{"formula": "hexagonal Ti7Nb2", "sg": "P-6m2, #187", "xc": "DFT-PBE", "lattice constant a [Å]": 4.638, "lattice constant c [Å]": 8.406, "density [g/cm³]": 5.523, "mean distance to the nearest neighbour [Å]": 2.715}
{"formula": "tetragonal Sr2TiSnO6", "sg": "P4mm, #99", "xc": "DFT (LDA)", "remark": "doubtful", "hole mass (harmonic mean over directions) [m_e]": 1.078}
{"formula": "rhombohedral WNb2Mo3Co7", "sg": "R3m, #160", "xc": "SevenNet-l3i5 (machine-learned potential)", "elastic constant C44 [GPa]": 68.28, "Poisson's ratio (Hill average)": 0.334, "longitudinal speed of sound in a polycrystal [km/s]": 5.791, "transverse speed of sound in a polycrystal [km/s]": 2.891, "elastic Debye temperature [K]": 409.9}
{"formula": "BaSrZr2O6", "sg": "Imm2", "xc": "DFT-PBEsol", "density [g/cm³]": 5.896, "mean distance to the nearest neighbour [Å]": 2.191, "lattice constant a [Å]": 5.858, "lattice constant b [Å]": 8.238, "lattice constant c [Å]": 5.875, "mean distance from the Zr site to its 6 nearest neighbours [Å]": 2.095}
{"formula": "WMo3S8", "sg": "P-6m2", "xc": "PBE+D3(BJ)", "lowest optical phonon at the zone centre (negative if imaginary) [cm⁻¹]": 21.80}
{"formula": "orthorhombic HgIn2Te4", "sg": "Fmm2, #42", "xc": "PET-OMat-S (machine-learned potential)", "energy relative to the I-4 order [meV/atom]": 2.080}
{"formula": "SiO2", "sg": "C2/c", "measured": "SiO2 (amorphous, fused silica): density 2.21 g/cm³ (298 K)", "xc": "DFT-PBE", "lattice constant a [Å]": 8.951, "lattice constant b [Å]": 5.000, "lattice constant c [Å]": 8.981, "density [g/cm³]": 2.142, "mean distance to the nearest neighbour [Å]": 1.631, "β of the conventional cell [°]": 112.0}
{"formula": "orthorhombic Ba2BeO3", "sg": "Cmce, #64", "xc": "DFT-PBEsol", "volume [Å³ per atom]": 15.2}
{"formula": "WS2", "sg": "P63/mmc", "case": "+1% uniaxial strain along [11-20]", "measured": "unstrained WS2 (2H, P63/mmc): a = 3.153, c = 12.323 Å (X-ray diffraction); unstrained WS2 (tungstenite, hexagonal, P63/mmc): density 7.5 g/cm³ (283 K)", "xc": "PBE+D3(BJ)", "lattice constant c [Å]": 12.12, "density [g/cm³]": 7.821, "mean distance to the nearest neighbour [Å]": 2.405, "shortest distance from W to its first shell of neighbours [Å]": 2.405, "longest distance from W to its first shell of neighbours [Å]": 2.413, "mean transverse strain [%]": -0.169}
{"formula": "orthorhombic ordered Al0.75Ga0.25Sb0.5As0.5", "sg": "Pmm2, #25", "xc": "SevenNet-l3i5 (machine-learned potential)", "energy of formation [eV per atom]": -0.28}
{"formula": "tetragonal ordered Zn0.25Cd0.75Se", "sg": "I-42m, #121", "case": "-1.6% [110] uniaxial strain", "xc": "PBE+D2", "calculated smallest direct gap [eV]": 0.658}
{"formula": "trigonal HgSbSe2", "sg": "P3m1, #156", "xc": "revTPSS", "remark": "doubtful: it includes the strain energy of another functional's geometry", "energy of formation [eV per atom]": 0.06}
{"formula": "GdPt2Si2", "sg": "P4/nmm", "xc": "PBE+U", "energy of formation [eV per atom]": -1.07}
{"formula": "tetragonal LaYAl2O6", "sg": "P4/mmm, #123", "xc": "DFT-PBE", "hole mass (harmonic mean over directions) [m_e]": 0.823}
{"formula": "Au", "sg": "Fm-3m", "measured": "volume 16.88 Å³/atom (293 K, diffraction)", "xc": "DFT-r2SCAN", "volume [Å³ per atom]": 17.6}
{"formula": "orthorhombic AlB3N3P", "sg": "Imm2, #44", "case": "6 GPa", "xc": "rev-vdW-DF2", "mean electron mass [electron masses]": 0.58}
{"formula": "monoclinic ordered Hf0.5Zr0.5N", "sg": "C2/m, #12", "case": "ordered variant in R-3m", "xc": "LAK", "remark": "doubtful: it includes the strain energy of another functional's geometry", "energy relative to the C2 order [meV/atom]": -8.445}
{"formula": "trigonal ordered Na0.5Li0.5S", "sg": "P3m1, #156", "case": "+1.5% biaxial (0001) strain at constant perpendicular cell length", "xc": "PBEsol+D3", "remark": "doubtful", "hole mass (harmonic mean over directions) [m_e]": 1.290}
{"formula": "trigonal EuSnN2", "sg": "P3m1, #156", "case": "ε_biax = +0.8% in the (0001) plane", "xc": "DFT-r2SCAN", "remark": "doubtful: the average over energy may be far from the value at the Fermi level itself, and can even change the other way", "density of states within about 0.2 eV of the Fermi level [states/eV per atom]": 0.644}
{"formula": "monoclinic Ga4Al3As7", "sg": "Cm, #8", "case": "+2.4% biaxial (100) strain at constant perpendicular cell length", "xc": "DFT (LDA)", "mean distance to the nearest neighbour [Å]": 2.462, "shortest distance from As to its first shell of neighbours [Å]": 2.460, "longest distance from As to its first shell of neighbours [Å]": 2.491}
{"formula": "monoclinic Mo3VS7Se", "sg": "Cm, #8", "xc": "PBE+D3(BJ)", "shortest distance from Se to its first shell of neighbours [Å]": 2.469, "longest distance from Se to its first shell of neighbours [Å]": 2.515}
{"formula": "hexagonal ordered In0.5Ga0.5S", "sg": "P-6m2, #187", "case": "ε_biax = +3% in the (0001) plane", "xc": "MACE-MPA-0+D3(BJ) (machine-learned potential)", "lowest optical phonon at the zone centre (negative if imaginary) [cm⁻¹]": 23.84}
{"formula": "rhombohedral ordered In0.5Ga0.5Se", "sg": "R3m, #160", "xc": "PBE+D3(BJ)", "bulk modulus [GPa]": 29}
{"formula": "trigonal SiNbN2", "sg": "P3m1, #156", "xc": "MACE-MPA-0 (machine-learned potential)", "shear modulus (Hill average) [GPa]": 101.6, "Young's modulus (Hill average) [GPa]": 265.9, "elastic constant C11 [GPa]": 403.0, "elastic constant C12 [GPa]": 191.2, "elastic constant C13 [GPa]": 139.3, "elastic constant C33 [GPa]": 351.1}
{"formula": "cubic mercury(II) phosphide", "sg": "Ia-3, #206", "xc": "DFT-r2SCAN", "energy of formation [eV per atom]": 0.20}
{"formula": "monoclinic NdFe3B4", "sg": "Pm, #6", "xc": "MACE-MPA-0 (machine-learned potential)", "lowest optical phonon at the zone centre (negative if imaginary) [cm⁻¹]": 115.3}
{"formula": "orthorhombic ordered PbZr0.5Ti0.5O3", "sg": "Amm2, #38", "case": "ε_biax = +0.75% in the (001) plane", "xc": "DFT-PBEsol", "hole mass (harmonic mean over directions) [m_e]": 0.566, "energy relative to the unstrained cell [meV/atom]": 0.891, "mean in-plane stress, positive in tension [GPa]": 1.538}
{"formula": "Sc2PtPdBi2", "sg": "R3m", "xc": "DFT-PBE", "energy of formation [eV per atom]": -0.86}
{"formula": "cubic perovskite strontium titanate", "case": "+1.2% [111] uniaxial strain", "measured": "unstrained SrTiO3 (Pm-3m): volume 11.91 Å³/atom (diffraction)", "xc": "DFT-PBEsol", "volume [Å³ per atom]": 11.9}
{"formula": "rhombohedral PbHgTe2", "sg": "R-3m, #166", "xc": "DFT-PBEsol", "density of states within about 0.2 eV of the Fermi level [states/eV per atom]": 0.353, "mean Fermi velocity [10⁵ m/s]": 7.058}
{"formula": "tetragonal Ca2Sb", "sg": "I4/mmm, #139", "xc": "DFT-PBE", "energy of formation [eV per atom]": -0.90}
{"formula": "hexagonal AuCoAs", "sg": "P-62m, #189", "xc": "SevenNet-0 (machine-learned potential)", "remark": "doubtful: it relaxed to a cell whose proportions differ from the given one's by over 8%; without LO-TO splitting", "top optical phonon [cm⁻¹]": 211}